Within PBEsol, B1 zirconium nitride is found to have an E_f of -1.97 eV per atom. In the lab, ZrN (Fm-3m) shows a formation enthalpy of -87 kcal/mol (298 K).
Within r2SCAN, ordered Mg₀.₅Zn₀.₅O (#65) is found to have a calculated density of 4.092 g cm⁻³, a mean NN distance of 1.946 Å, a unit-cell edge length a of 7.766 Å, a unit-cell parameter b of 7.781 Å, a c-axis lattice parameter of 3.269 Å and a mean distance d_avg of the 4 nearest atoms from the Mg site of 1.965 Å.
Pd₂AuAg intermetallic (#12) (P = 15 GPa) was studied in PET-OMat-S (machine-learned potential), where its mean atomic volume equals 15.1 Å³ per atom.
4H-copper (+1% uniaxial deformation along [112̄0]) was studied in LDA, where its unit-cell edge length a equals 2.485 Å, its c-axis lattice parameter equals 8.109 Å, its calculated density equals 9.660 g cm⁻³, its mean NN distance equals 2.484 Å, its minimum distance from Cu to its nearest neighbors equals 2.484 Å and its longest Cu bond length in the first coordination shell equals 2.514 Å. Experimentally, unstrained Cu (cubic, Fm-3m) has a density of 8.93 g/cm³ (298 K).
Within LDA, Pb₂NbTiO₆ (lead niobium titanium oxide) (#123) (under biaxial strain of +1.2% in the (110) plane) is found to have an out-of-plane strain ε_⊥ for the (110) orientation of -1.213 %.
CaCu5-type LaNi5 (P6/mmm) was studied in PBEsol, where its E_f equals -0.27 eV per atom. When LaNi5 (P6/mmm) is measured, the formation enthalpy is -159.1 kJ/mol (298 K, HCl solution calorimetry).
Within PBEsol, a sheet of ScBiSe₂Te is found to have a mean NN distance of 2.822 Å, a geometric thickness (center to center of the outermost atoms) of 6.800 Å, a unit-cell edge length a of 4.040 Å and a mean distance d_avg of the 6 nearest atoms from the Bi site of 2.951 Å.
Within r2SCAN, ordered Hf₀.₅Ti₀.₅O₂ (#47) (-2.4% uniaxial deformation along [100]) is found to have a reciprocal of the direction-averaged inverse hole effective mass of 2.503 m₀, a strain energy per atom of 8.703 meV/atom and an applied uniaxial stress (σ > 0 for tension) of -10.06 GPa.
Within PBE, LaTiAl₂O₆ (lanthanum titanium aluminum oxide) (#123) is found to have a calculated density of 5.423 g cm⁻³, a mean NN distance of 1.991 Å, a unit-cell edge length a of 3.739 Å, a c-axis lattice parameter of 7.373 Å and a mean distance d_avg of the 12 nearest atoms from the Ti site of 2.587 Å.
Within PBEsol, HfSnO₄ (hafnium tin oxide) (#65) (+2.4% uniaxial deformation along [001]) is found to have a calculated minimum vertical band gap of 2.182 eV.
tetragonal perovskite RbTaO3 (P4mm) was studied in r2SCAN+D3(BJ)-ATM, where its mean atomic volume equals 13.2 Å³ per atom. When RbTaO3 (C2/m) is measured, the volume is 16.53 Å³/atom (diffraction).
Li₂Cu₂SnS₄ (lithium copper tin sulfide) (#121) was studied in PET-OMat-S (machine-learned potential), where its E_f equals -0.50 eV per atom.
TbSnAs (terbium tin arsenide) (#187) was studied in PBEsol, where its mean atomic volume equals 24.4 Å³ per atom.
Within optB88-vdW, rock-salt potassium fluoride is found to have a mean atomic volume of 18.9 Å³ per atom. As measured, it has a volume of 19.11 Å³/atom (diffraction).
W2MoO9 (P-3m1) (+3% biaxial strain in the (0001) plane, other dimensions held) was studied in PBE (remark: doubtful: the gap is so narrow that the bands may be inverted), where its reciprocal of the direction-averaged inverse hole effective mass equals 1.833 m₀.
ordered In₀.₅Ga₀.₅P₀.₅Sb₀.₅ (#6) was studied in PBEsol, where its mean distance d_avg of the 4 nearest atoms from the P site equals 2.507 Å.
Ti₃CoPd₂Ge₃ (titanium cobalt palladium germanide) (#38) was studied in PBE, where its longest Pd bond length in the first coordination shell equals 3.098 Å.
Within HSE06@PBE, SnHf₃O₈ (tin hafnium oxide) (#71) (at the lattice parameters of SnGe₃O₈) is found to have a calculated VBM–CBM gap of 5.66 eV.
Within PBEsol, PtPdFe2 (C2/m) is found to have an electronic DOS in a window of about ±0.2 eV centered on the Fermi energy of 0.822 states/eV per atom, a ⟨v_F⟩ of 3.536 10⁵ m/s, a DOS spin polarization near E_F of -58.55 % and a maximum atom-resolved spin moment of 2.847 Bohr magnetons.
ScY₂InO₆ (scandium yttrium indium oxide) (#146) was studied in r2SCAN, where its calculated VBM–CBM gap equals 4.49 eV.
ordered Sc₀.₈Al₀.₂N (#139) was studied in PBE, where its calculated density equals 4.169 g cm⁻³, its mean NN distance equals 2.150 Å, its unit-cell edge length a equals 3.159 Å, its c-axis lattice parameter equals 22.11 Å and its mean distance d_avg of the 6 nearest atoms from the Al site equals 2.181 Å.
Within PBEsol, ordered CdSe₀.₂Te₀.₈ (#139) (P = 2 GPa) is found to have an electronic DOS in a window of about ±0.2 eV centered on the Fermi energy of 0.416 states/eV per atom.
Within GW (G0W0@PBE), SiGe (R-3m) is found to have a calculated VBM–CBM gap of 0.91 eV. As measured, Si0.5Ge0.5 (alloy, amorphous) has an optical gap of 1.45 eV (film, hydrogenated a-Si,Ge:H, about 50 at.% Ge, glow discharge, Tauc plot).
Within PBE, Na₂Hg intermetallic (#140) is found to have a mean atomic volume of 30.5 Å³ per atom.
ordered GaTa₀.₅Nb₀.₅N₂ (#187) (ordered, space group P6̄m2, 40% unlike pairs) was studied in LDA, where its calculated VBM–CBM gap equals 0.00 eV.
Within PET-OMat-S (machine-learned potential), ordered Sr₀.₅Ba₀.₅Mg₂Sb₂ (#10) (remark: without LO-TO splitting) is found to have a highest Γ-point phonon frequency of 253 cm⁻¹.
Cs₂PtAuO₆ (cesium platinum gold oxide) (#225) (at the lattice parameters of Cs₂PtAuF₆) was studied in PBE, where its electronic DOS in a window of about ±0.2 eV centered on the Fermi energy equals 1.639 states/eV per atom.
tetragonal TlSe (I4/mcm) was studied in LDA (VWN) (remark: doubtful: the gap is so narrow that the bands may be crossed or inverted), where its calculated VBM–CBM gap equals 0.10 eV. In the lab, it shows a band gap of 0.74 eV (298 K).
Within AM05, TaN (P-62m) (+1.5% biaxial strain in the (0001) plane) is found to have a mean atomic volume of 11.4 Å³ per atom. When unstrained TaN (P-62m) is measured, the volume is 11.34 Å³/atom (diffraction).
Within WC, NbFeBi intermetallic (#216) (at the lattice parameters of NbFeSb) is found to have a maximum atom-resolved spin moment of 0.000 Bohr magnetons.
Within r2SCAN, Nb₃W₃Al₂ intermetallic (#25) is found to have a calculated density of 11.27 g cm⁻³, a mean NN distance of 2.591 Å, a unit-cell edge length a of 5.019 Å, a unit-cell parameter b of 5.110 Å, a c-axis lattice parameter of 5.079 Å and a mean distance d_avg of the 14 nearest atoms from the W site of 2.942 Å.
Within HSE06, a sheet of W3S4Se2 (remark: doubtful) is found to have an ionization energy of 5.63 eV.